First-principles data

| compound | symmetry | case | experiment | method | remark | computed Eg^dir [eV] |
|---|---|---|---|---|---|---|
| Hf1 O8 Si2 Zr1 | #119 | - | - | DFT-PBE | - | 5.079 |
| 2H-SnS2 | - | +1% uniaxial strain parallel to [1-100] | unstrained SnS2 (P-3m1): smallest direct gap 2.88 eV (optical measurement) | r²SCAN+D3(BJ) | - | 2.236 |
| N2 Na1 Ta1 | #166 | - | - | GW (G0W0 from PBE) | - | 2.718 |
| Hf2TiS3Se3 | Cm | +1.5% biaxial strain in the (001) plane, other dimensions held | - | DFT-HSE06 | - | 1.062 |
| Bi2 Mg1 O6 Ti1 | #146 | biaxially strained by -1.6% in the (0001) plane | - | RPBE | - | 2.819 |
| O4 Si1 Sn1 | #65 | - | - | HSE06@PBE | - | 4.182 |
| Ge1 Si2 | #44 | biaxially strained by -0.8% in the (001) plane | - | DFT-PBE | - | 1.056 |
| B1 InN | - | - | InN (P63mc): band gap 0.7 eV (300 K, direct) | DFT-PBE | doubtful: the gap is so narrow that the bands may be crossed or inverted | 0.874 |
| As3 Ga2 In4 P3 | #8 | -1.5% uniaxial strain parallel to [001] | - | DFT-PBE | - | 0.316 |
| Cd1 Mg1 O4 Zn2 | #6 | biaxially strained by -0.8% in the (001) plane | - | HSE06@PBE | - | 2.255 |
| Ruddlesden–Popper Li2SrNb2O7 | #63 | -1.5% uniaxial strain parallel to [010] | - | HSE06@PBE | - | 3.749 |
| 8H-ZnS | - | biaxially strained by -2% in the (0001) plane | unstrained ZnS (8H, P63mc): band gap 3.83 eV | PBEsol+D3(BJ) | - | 2.463 |